{"formula": "cubic indium phosphide", "sg": "F-43m", "case": "P-site As, 1/16 substitution", "xc": "GGA-PBE", "substitution energy [eV]": 0.05}
{"formula": "Zn2Sn3O8", "sg": "P63mc", "case": "neutral Zn vacancy (4-fold site), 26-atom cell", "xc": "GGA-PBEsol", "calculated widest gap near the Fermi level [eV]": 1.486, "calculated gap between filled and empty levels [eV]": 0.037}
{"formula": "rock-salt silver chloride", "case": "(1 1 0) face, 15.4 Å thin film", "xc": "PW91", "ionization potential [eV]": 5.57, "expt.": "AgCl (Fm-3m): ionisation energy = 6 eV (photoemission threshold)"}
{"formula": "LaSbTe", "sg": "P4/nmm", "case": "(1 0 0) face, 6.5 Å thin film", "xc": "GGA-PBE", "remark": "doubtful: it includes the strain energy of another functional's geometry", "surface energy [J/m²]": 0.89}
{"formula": "GaAs (gallium arsenide)", "case": "(110) film, thickness ~8 Å, Sb replacing the outermost As atoms", "xc": "HSE06@PBE", "calculated band gap [eV]": 1.09}
{"formula": "TaNb3C3", "sg": "R3m", "case": "W substituting for Ta, 1 in 4", "xc": "GGA-PBE", "density of states within about 0.4 eV of the Fermi level [states/eV per atom]": 0.390}
{"formula": "Cr3NiSb4", "sg": "P-3m1", "xc": "WC", "density of states within about 0.4 eV of the Fermi level [states/eV per atom]": 0.690, "spin polarisation near the Fermi level [%]": -0.63, "largest spin moment on one atom [μB]": 2.630}
{"formula": "BiSbSe3", "sg": "R3m", "xc": "MACE-MPA-0+D3(BJ) (machine-learned potential)", "bulk modulus [GPa]": 36}
{"formula": "ordered PtGe0.5Si0.5", "sg": "Pmn21", "case": "(1 0 0) face, 5.4 Å thin film", "xc": "GGA-PBEsol", "work function [eV]": 4.84}
{"formula": "zincite (zinc oxide)", "case": "(10-10) face, 8.4 Å thin film", "xc": "HSE06@PBE", "calculated band gap [eV]": 2.71, "expt.": "bulk ZnO (wurtzite, P63mc): band gap = 3.2 eV"}
{"formula": "D022 TiAl3", "sg": "I4/mmm", "case": "(100) surface, 9.5 Å film", "xc": "r²SCAN", "work function [eV]": 4.40}
{"formula": "InGaZnO4 (IGZO)", "sg": "R3m", "case": "(11-20) face, 6.7 Å thin film", "xc": "GGA-PBE", "calculated smallest direct gap [eV]": 1.621, "expt.": "bulk InGaZnO4 (R-3m): band gap = 3.27 eV (powder, optical gap)"}
{"formula": "Sn2SiGeO8", "sg": "Immm", "xc": "GGA-PBE", "bulk modulus [GPa]": 203}
{"formula": "TiGeO4", "sg": "Cmmm", "case": "(0 1 0) face, 6.4 Å thin film", "xc": "r²SCAN", "ionization potential [eV]": 8.21}
{"formula": "CuPt-ordered Ga0.5Al0.5As", "sg": "R3m", "case": "(11-20) face, 12.1 Å thin film", "xc": "GGA-PBEsol", "mean distance to the nearest neighbour [Å]": 2.448, "distance between the film's outermost nuclei [Å]": 10.55, "shortest distance between two atoms [Å]": 2.429}
{"formula": "Cs2Hg2Sb2Se3S3", "sg": "Cm", "xc": "PET-OMat-S (machine-learned potential)", "remark": "doubtful: the cell and its end members may not have kept one structure", "energy of mixing from CsHgSbSe3 and CsHgSbS3 in the Cmc21 structure [meV/atom]": 12.48}